First-principles data

Experimentally, NaNd2OsO6 (P21/c) has a volume of 12.94 Å³/atom (294 K, diffraction). NaNd2OsO6 in P2_1/c was studied in r2SCAN+rVV10, where its cell volume per atom equals 12.9 A^3/atom.

GeMoO2 in R-3m was studied in r2SCAN+rVV10, where its cell volume per atom equals 11.6 A^3/atom.

Within HSE06, Mg8Mn3O11 in R-3m is found to have a cell volume per atom of 9.7 A^3/atom.

Within r2SCAN+rVV10, Hf3Ge2 in P4/mbm is found to have a cell volume per atom of 18.6 A^3/atom.

Within r2SCAN+rVV10, NaGa2PSe2 in I-4m2 is found to have a cell volume per atom of 24.2 A^3/atom.

Within r2SCAN+rVV10, CdAsO2Cl in P21/m is found to have a cell volume per atom of 16.6 A^3/atom.

Within LDA, ScMgMo in P4/nmm is found to have a cell volume per atom of 19.2 A^3/atom.

Within HSE06+D3, Pb15MgO16 in Cm is found to have a cell volume per atom of 18.4 A^3/atom.

double perovskite Ba2ScTaO6 was studied in r2SCAN+rVV10, where its cell volume per atom equals 13.8 A^3/atom.

Ti2TaTl in Cmcm was studied in r2SCAN, where its cell volume per atom equals 18.2 A^3/atom.

WMn16Rh15Si16 in Cm was studied in r2SCAN, where its cell volume per atom equals 13.9 A^3/atom.

Rb5TlSe4 in P2_1/m was studied in r2SCAN+rVV10, where its cell volume per atom equals 36.8 A^3/atom.